NbSi5C4Ge2 (P3m1); HSE06; calculated energy gap: 0.00 eV
MgLiNaTe2 (I-4m2); GW (G0W0@HSE06); calculated energy gap: 3.21 eV
ordered Sc0.25Al0.75N (P3m1), +1% isotropic strain within the (0001) plane; PBEsol (remark: without LO-TO splitting); ω_max(Γ): 786 cm^-1
MnBaSi (P4/nmm); vdW-DF-cx; density of states within about 0.2 eV of the Fermi energy: 1.068 states/eV per atom; degree of spin polarisation around E_F: -26.29 %; maximum local spin moment: 3.074 Bohr magnetons
AlLu2Si2 (Immm); r2SCAN+SOC; volume: 18.8 Å³/atom [observed: volume = 19.07 Å³/atom (diffraction)]
Ti8CO (Fm-3m); HSE06; calculated energy gap: 0.00 eV
Zn2Pt3La (P6/mmm); SevenNet-0 (machine-learned potential); bulk elastic modulus: 153 GPa
CaF2-type NiSi2, -1% isotropic strain within the (001) plane; r2SCAN (remark: without LO-TO splitting); ω_max(Γ): 347 cm^-1